Calculated properties

Within PET-OMat-S+D3(BJ) (machine-learned potential), ordered Mg0.5Zn0.5Te0.125Se0.875 (Pm) is found to have a compression modulus of 52 GPa.
Within GGA-PBEsol, ScNbSi2 (Pmn2_1) is found to have a compression modulus of 147 GPa.
ordered Al0.25Ga0.75As (Pm-3m) was studied in GGA-PBE, where its compression modulus equals 76 GPa.
Within GGA-PBEsol, ordered Hf0.5Ti0.5O2 (Pmc2_1) is found to have a compression modulus of 46 GPa. Experimentally, Hf0.5Ti0.5O2 (columbite-type (alpha-PbO2), disordered cations, Pbcn) has a bulk modulus of 147 GPa (ceramic, 300 K, high-pressure x-ray diffraction).
K4IrO4 (I4/m) was studied in MACE-MPA-0+D3(BJ) (machine-learned potential), where its compression modulus equals 37 GPa.
Within SevenNet-l3i5 (machine-learned potential), Mg2Zn3CdO6 (Cm) is found to have a compression modulus of 117 GPa.
Within SevenNet-l3i5 (machine-learned potential), zinc-blende GaSb (F-43m) is found to have a compression modulus of 25 GPa. Measurements on GaSb (F-43m) find a bulk modulus of 57 GPa (zincblende).
ordered In0.5Ga0.5Se0.5Te0.5 (Pm) was studied in PET-OMat-S+D3(BJ) (machine-learned potential), where its compression modulus equals 28 GPa.
Within SevenNet-0 (machine-learned potential), MnSnGe (P4/nmm) (remark: not the ground state) is found to have a compression modulus of 68 GPa.
Within GGA-PBEsol, Li3Al2GaO6 (C2/m) is found to have a compression modulus of 191 GPa.
Within SevenNet-0 (machine-learned potential), SnGeSi4O12 (C2) is found to have a compression modulus of 31 GPa.
K2AgAs (Cmcm) was studied in revPBE, where its compression modulus equals 19 GPa.
Within MACE-MPA-0 (machine-learned potential), ordered Mg0.125Cd0.375Zn0.5O (P3m1) is found to have a compression modulus of 106 GPa.
Within GGA-PBE, WRuO4 (Cmmm) is found to have a compression modulus of 250 GPa.
Within SevenNet-0 (machine-learned potential), LuSc3Ga2Al2O12 (R3) is found to have a compression modulus of 169 GPa.
Within PET-OMat-S (machine-learned potential), Mn2FeNi (P4mm) is found to have a compression modulus of 108 GPa.
ordered In0.5Al0.5P0.5As0.5 (P3m1) was studied in r²SCAN+D3(BJ), where its compression modulus equals 74 GPa.
Within GGA-PBEsol, LuYO3 (Cm) is found to have a compression modulus of 138 GPa.
ordered Si0.5Ge1.5CO2 (C2) was studied in MACE-MPA-0+D3(BJ) (machine-learned potential), where its compression modulus equals 83 GPa.
Within PET-OMat-S (machine-learned potential), Ca6As3Br2Cl (P31m) is found to have a compression modulus of 32 GPa.
Within MACE-MPA-0 (machine-learned potential), IrCo3Si4 (R3) is found to have a compression modulus of 252 GPa.
Within PET-MAD-S 1.6 (machine-learned potential), TiNb2MoN4 (P-6m2) is found to have a compression modulus of 263 GPa.
Within SevenNet-0 (machine-learned potential), VMnAlB2 (Amm2) is found to have a compression modulus of 213 GPa.
Within r²SCAN, ordered Mg0.25Zn0.75O (Pm-3m) is found to have a compression modulus of 186 GPa.
Within PET-MAD-S 1.6 (machine-learned potential), Cd10SeSTe8 (Cm) is found to have a compression modulus of 40 GPa.
Within GGA-PBEsol, Al2InGa3N6 (P31m) is found to have a compression modulus of 183 GPa.
Within PET-MAD-S 1.6 (machine-learned potential), GaAlNP (P3m1) is found to have a compression modulus of 118 GPa.
Within MACE-MPA-0 (machine-learned potential), ordered PbTe0.125S0.125Se0.75 (P2/m) is found to have a compression modulus of 43 GPa.
TaTiAl8 (P2/m) was studied in PET-OMAD-S (machine-learned potential), where its compression modulus equals 97 GPa.
ordered In0.5Ga0.5Sb0.75P0.25 (R3m) was studied in SevenNet-l3i5 (machine-learned potential), where its compression modulus equals 36 GPa.
Within r²SCAN+rVV10, BaGaO2F (P4/mmm) is found to have a compression modulus of 147 GPa.
Within MEAM (force field), MnCoNi (P3m1) is found to have a compression modulus of 182 GPa.